Compound & Symmetry & System & Method & Remark & Result & lab value \\
\hline
PtAuAg10 & Cm & +0.8% uniaxial strain along [010] & PET-MAD-S 1.6 (machine-learned potential) & - & cell volume per atom 17.3 Å³ per atom & - \\
AsSb & C2/m & - & LDA & - & density of states within about 0.2 eV of the Fermi energy 0.081 states/eV per atom & - \\
trigonal Co$_2$AlSn$_2$ & P$\bar{3}$m1, No. 164 & under biaxial strain of -1% in the (10$\bar{1}$0) plane & MGGAC & - & density of states within about 0.2 eV of the Fermi energy 0.330 states/eV per atom & - \\
Y6In2CN & P4/mmm & - & r²SCAN & - & density of states within about 0.2 eV of the Fermi energy 0.325 states/eV per atom & - \\
Hf2Ti2NbN5 & R-3m & - & LDA & doubtful: it includes the strain energy of another functional's geometry & ΔE$_f$ -2.23 eV per atom & - \\
monoclinic ordered Cd$_{0.2}$Zn$_{0.8}$Se$_{0.4}$Te$_{0.6}$ & C2/m, No. 12 & 1.5 GPa & GGA-PBEsol & - & density of states within about 0.2 eV of the Fermi energy 0.306 states/eV per atom & - \\
CaLiBi & P63/mmc & - & GGA-PBEsol & - & frequency of the lowest Γ-point optical mode (negative values denote imaginary frequencies) -70.59 1/cm & - \\
trigonal AgSnSb & P3m1, No. 156 & - & vdW-DF-C09 & doubtful: it relaxed to a cell whose proportions differ from the given one's by over 8% & cell volume per atom 25.0 Å³ per atom & - \\
tetragonal MnPd & P4/mmm, No. 123 & [001] axis strained uniaxially by +1.5% & GGA-PBEsol & - & calculated band-gap energy 0.00 eV & - \\
YCuS2 & P3m1 & - & DD-r2SCANH & - & calculated band-gap energy 2.58 eV & - \\
trigonal MgZn$_2$Se$_2$Te & P3m1, No. 156 & - & HSE & - & cell volume per atom 26.2 Å³ per atom & - \\
orthorhombic ordered MgMo$_{0.75}$W$_{0.25}$N$_2$ & Imm2, No. 44 & under biaxial strain of -3% in the (001) plane & r²SCAN & - & cell volume per atom 9.2 Å³ per atom & - \\
rhombohedral Zr$_4$C$_3$O & R$\bar{3}$m, No. 166 & - & HSE & - & ΔE$_f$ -1.47 eV per atom & - \\
Co5Pd3 & R3m & spins ferromagnetic & r²SCAN & - & ΔE$_f$ 0.06 eV per atom & - \\
monoclinic gold(III) chloride (AuCl$_3$) & P2$_1$/c, No. 14 & under biaxial strain of +2% in the (001) plane & HSE06@PBE & - & calculated band-gap energy 2.48 eV & - \\
cubic vanadium disulfide (VS$_2$) & Pa$\bar{3}$, No. 205 & - & PBEsol+DMFT & - & long-time d-shell moment in the paramagnet (maximum over sites) 2.928 μB; maximum short-time (τ = 0) d-shell moment 3.106 μB & - \\
trigonal TaPt$_4$SSe$_9$ & P3m1, No. 156 & - & r2SCAN+rVV10 & - & calculated band-gap energy 0.00 eV & - \\
trigonal Ni$_2$MoS$_2$Se$_4$ & P3m1, No. 156 & - & rVV10 & - & ΔE$_f$ -0.33 eV per atom & - \\
tetragonal Ti$_4$CoCu$_3$ & I4mm, No. 107 & under biaxial strain of +0.8% in the (001) plane & r²SCAN & - & a-axis lattice constant 4.345 Å; c lattice constant 11.79 Å; theoretical density 6.579 g/cm3; ⟨d$_{NN}$⟩ 2.532 Å; minimum distance from Co to its nearest neighbors 2.506 Å; longest center-to-vertex distance in the Co coordination polyhedron 3.077 Å & - \\
triclinic ZnGa$_2$S$_2$TeSe & P1, No. 1 & - & LDA & - & median ħω of optical transitions 4.712 eV & - \\
cubic nickel (Ni) & Fm$\bar{3}$m, No. 225 & [111] axis strained uniaxially by -1.5% & TPSS & - & cell volume per atom 10.4 Å³ per atom & unstrained Ni (Fm-3m): volume 10.94 Å³/atom (diffraction) \\
triclinic C$_{16}$H$_4$F$_6$P$_2$Se$_2$ & P$\bar{1}$, No. 2 & - & HSE06+D3(BJ) & - & cell volume per atom 12.8 Å³ per atom & - \\
Ni2Cu4Al & R3m & -2.4% biaxial strain in the (0001) plane & GGA-PBEsol & - & strain component in the direction normal to (0001) 1.550 % & - \\
hexagonal titanium diboride & - & +3.6% [11$\bar{2}$0] uniaxial strain, lateral dimensions fixed & GGA-PBEsol & - & density of states within about 0.2 eV of the Fermi energy 0.133 states/eV per atom; strain energy 20.34 meV per atom; σ$_{uniaxial}$ (tensile > 0) 22.07 GPa & - \\